Crystal  Symmetry  System  Functional  Remark  Result  expt.
Al4Se3S  P3m1  -1% (0001) biaxial strain  DFT (LDA)  -  theoretical bandgap 1.17 eV  -
PbHfNAs  P3m1  -  rev-vdW-DF2  -  volume per atom 21.9 Å³ per atom  -
MgSiN2  R3m  -  MACE-MPA-0 (machine-learned potential)  -  VRH shear modulus G 61.73 GPa; VRH Young's modulus 161.6 GPa; C11 251.1 GPa; C12 83.62 GPa; C13 62.20 GPa; C33 361.5 GPa  MgSiN2 (Pna21): shear modulus = 113 GPa (powder), Young's modulus = 281 GPa (ceramic)
magnesium mercury selenide (MgHgSe2)  P-4m2  -  DFT (LDA)  -  volume per atom 26.7 Å³ per atom  -
cadmium magnesium oxide (CdMg3O4)  Cm  -  DFT-PBE  -  CBM effective mass 0.29 m₀  -
Pt3CoGe2Si2  Pm  -  MACE-MPA-0 (machine-learned potential)  -  formation energy -0.54 eV atom⁻¹  -
platinum nickel arsenide (PtNiAs)  P4/nmm  lattice fixed to that of RhNiAs  DFT-PBE  -  DOS within ~0.2 eV of E_F 0.623 states/eV per atom  -
scandium gallium niobium oxide (ScGaNb2O8)  C222  -  DFT-PBEsol  -  formation energy -2.77 eV atom⁻¹  -
cubic Laves phase CaPd2  -  1.5 GPa  DFT (r2SCAN)  -  DOS within ~0.2 eV of E_F 0.510 states/eV per atom  -
Zr3GeO8  Amm2  -  DFT (r2SCAN)  -  CBM effective mass 0.77 m₀  -
CdCuS2  R3m  -  MACE-MPA-0 (machine-learned potential)  without LO-TO splitting  highest-frequency Γ mode without LO–TO splitting 298 cm^-1  -
ReSSe  P-6m2  -  rev-vdW-DF2  -  formation energy -0.25 eV atom⁻¹  -
tetragonal rutile stannic oxide  -  [100] axis strained uniaxially by -2%  PBE+D3  -  hole effective mass m_h* harmonically averaged over directions 1.906 m₀  -
Pb3CrO4F  I4/mcm  -  PBE+U  -  maximum spin magnetic moment on a single atom 2.870 μ_B  -
SnGeSe4  -  sheet  DFT-PBE  doubtful: the gap is so narrow that the bands may be inverted  hole effective mass m_h* harmonically averaged over directions 0.365 m₀  -
PdNi intermetallic  Pm-3m  -  optB88-vdW  doubtful: it includes the strain energy of another functional's geometry  ΔE (vs. C2/m phase) 35.53 meV per atom  -
Al2PSb  P-4m2  -  DFT-PBEsol  -  theoretical bandgap 0.55 eV  -
niobium vanadium ruthenium boride (Nb2VRu5B2)  P4/mbm  -  DFT-PBE  -  maximum spin magnetic moment on a single atom 0.000 μ_B  -
NbWS2Se2  -  sheet, +1% uniaxial strain along a shortest lattice vector  DFT-PBEsol  doubtful  E_vac − E_F 5.46 eV  -
lithium nickel vanadate (LiNiVO4)  Cmcm  applied [010]–[100] shear of +1.8%  PET-OMat-S (machine-learned potential)  -  E(ε) − E(0) 0.527 meV per atom; shear stress 0.859 GPa  -
silicon carbide (SiC)  Pmma  -  DFT-PBE  -  volume per atom 10.7 Å³ per atom  SiC (R3m): volume = 10.35 Å³/atom (diffraction)
WMo3 intermetallic  P2/m  [100] axis strained uniaxially by +1.5%  DFT-PBEsol  -  volume per atom 15.5 Å³ per atom  -
Al4HfZrC5  R3m  -1.2% biaxial strain in the (0001) plane  DFT-PBEsol  -  DOS within ~0.4 eV of E_F 0.156 states/eV per atom; E(ε) − E(0) 5.197 meV per atom; half-trace of the in-plane stress tensor (compression negative) -6.009 GPa  -
BiSbSe3  C2  -  PBEsol+D3(BJ)  -  theoretical minimum direct band gap 0.361 eV  -
AuCd intermetallic  P-6m2  -  DFT-PBEsol  -  DOS within ~0.2 eV of E_F 0.318 states/eV per atom; ΔE (vs. Pmma phase) 67.05 meV per atom  -
Li9P2N  R-3m  -3% (10-10) biaxial strain  optB86b-vdW  -  hole effective mass m_h* harmonically averaged over directions 0.999 m₀  -
PdNi4 intermetallic  R-3m  ferromagnetic  DFT-PBE  -  DOS within ~0.2 eV of E_F 1.609 states/eV per atom; spin polarisation of the electronic states near the Fermi level -77.00 %; maximum spin magnetic moment on a single atom 0.682 μ_B  -
cubic cadmium(II) sulfide  F-43m  -0.5% (001) biaxial strain  hybrid DFT (HSE06)  -  theoretical bandgap 1.83 eV  unstrained CdS (sphalerite, F-43m): band gap = 2.4 eV
Sb2SeTe2  -  nanosheet, biaxial in-plane strain ε = +1%  DFT-PBEsol  -  E_vac − E_CBM 4.51 eV  -
lead manganese vanadium oxide (Pb3MnV2O9)  Cmcm  -  DFT (r2SCAN)  -  maximum spin magnetic moment on a single atom 4.440 μ_B  -
Ag3Li3Sn2  Pmm2  -  DFT-PBE  -  volume per atom 18.4 Å³ per atom  -
InCoTeSe  P3m1  -  PET-OMat-S (machine-learned potential)  -  compression modulus 32 GPa  -